Simulation summary

| crystal | space group | case | measured | method | remark | theoretical bandgap [eV] |
|---|---|---|---|---|---|---|
| orthorhombic AlAs3Ga2 | Imm2 | - | - | AM05 | - | 0.92 |
| cubic cadmium fluoride | - | (001)-plane biaxial strain: -3.6%, cell clamped out of plane | unstrained CdF2 (cubic fluorite, Fm-3m): band gap 8.0 eV | PBEsol | - | 3.16 |
| orthorhombic Cl2CsIn | Cmcm | - | - | rSCAN | - | 2.07 |
| cubic perovskite PZO | - | starting from the Pm-3m structure | - | PBE | - | 2.45 |
| trigonal ordered Sn0.125Ge0.875 | P3m1 | (0001) plane strained biaxially by -1.5% | Sn0.125Ge0.875 (alloy, Fd-3m): band gap 0.44 eV (film, 295 K, micro-photoluminescence peak of the direct band-edge emission) | PW91 | - | 0.00 |
| VAlO3 | R32 | - | - | PBEsol+U | doubtful: the cell isn't fully relaxed | 0.00 |
| Cs2CdPbBr6 | Fm-3m | +1% biaxial strain in the (001) plane | - | PBE+D3(BJ) | - | 1.69 |
| trigonal AuCu2I3 | P3m1 | - | - | r2SCANh | - | 1.64 |
| orthorhombic O4TiV | Cmmm | cell parameters taken from GeTiO4 | - | PBE | - | 0.00 |
| triclinic NbO6SbTi | P-1 | (001) plane strained biaxially by -1% | - | r²SCAN | - | 2.60 |
| zinc-blende cadmium sulphide | F-43m | uniaxially strained by +2% along [001], zero transverse strain | unstrained CdS (F-43m): band gap 2.5 eV | r²SCAN | - | 1.45 |
| tetragonal CaF4Sn | P4/nmm | cell parameters taken from CaPbF4 | - | HSE06@PBE | - | 4.51 |
| Sc2GaAlO6 | Cm | at 7.5 GPa | - | GW (G0W0 from PBE) | - | 5.90 |
| cubic ReTe2 (rhenium ditelluride) | Pa-3 | - | - | PBEsol | - | 0.00 |
| 2H-tungsten ditelluride | - | (0001) plane strained biaxially by -4.5% | WTe2 (1T', 6-layer polytype): band gap 0.06 eV (quantum spin Hall monolayer on bilayer graphene/6H-SiC, ARPES) | LDA | - | 0.55 |
| tetragonal AgIO4 | I-42m | (001) plane strained biaxially by +1% | unstrained AgIO4 (I41/a): band gap 1.69 eV (direct) | HSE06 | - | 1.74 |
| tetragonal ordered Hf0.75Ti0.25O2 | I-42m | - | - | B3LYP | - | 5.21 |
| Ni4As3Bi | Pmm2 | -1% uniaxial strain along [100] | - | r²SCAN | - | 0.00 |
| cubic TiTe (titanium monotelluride) | Fm-3m | - | - | WC | not the ground state | 0.00 |
| trigonal O8Si3Zr | P3 | - | - | RPBE | - | 5.19 |
| SnGe2N4 | Imma | - | - | HSE06@PBE | - | 1.53 |
| rhombohedral GaN7Sc6 | R-3m | cell parameters taken from Sc6InN7 | - | r²SCAN | - | 0.63 |
| rhombohedral AlBrNNa | R3m | cell parameters taken from CuAlNBr | - | PBE+D3(BJ) | - | 0.00 |
| chalcopyrite magnesium silicon nitride | I-42d | (001) plane strained biaxially by -3.6% | unstrained MgSiN2 (Pna21): band gap 5.6 eV (X-ray emission and absorption) | r2SCAN+D4 | - | 4.02 |
| V3Co | Pm-3n | +1.6% biaxial strain in the (001) plane | - | revTPSS | - | 0.00 |
| tetragonal AuBr (gold(I) bromide) | P42/ncm | (001)-plane biaxial strain: +2.4%, cell clamped out of plane | - | HSE06 | - | 2.35 |
| spinel CdS4Y2 | Fd-3m | - | - | HSE06 | - | 2.13 |
| monoclinic O6Sc2SiZn | P21/c | - | - | HSEsol | - | 6.24 |
| hexagonal GaS (gallium(II) sulfide) | P63mc | - | GaS (β): band gap 2.5 eV (indirect) | HSE06@PBE | - | 2.22 |
| tetragonal MoO6Te | P4/mbm | under an applied pressure of 10 GPa | - | HSE06@PBE | - | 2.36 |
| tetragonal ordered Sn0.1Si0.9 | I-4m2 | cell parameters taken from GeSi9 | - | LDA | doubtful: the gap is so narrow that the bands may be crossed or inverted | 0.08 |
| CsRbZrF6 | P-3m1 | -1.5% uniaxial strain along [1-100] | - | PBE | - | 6.98 |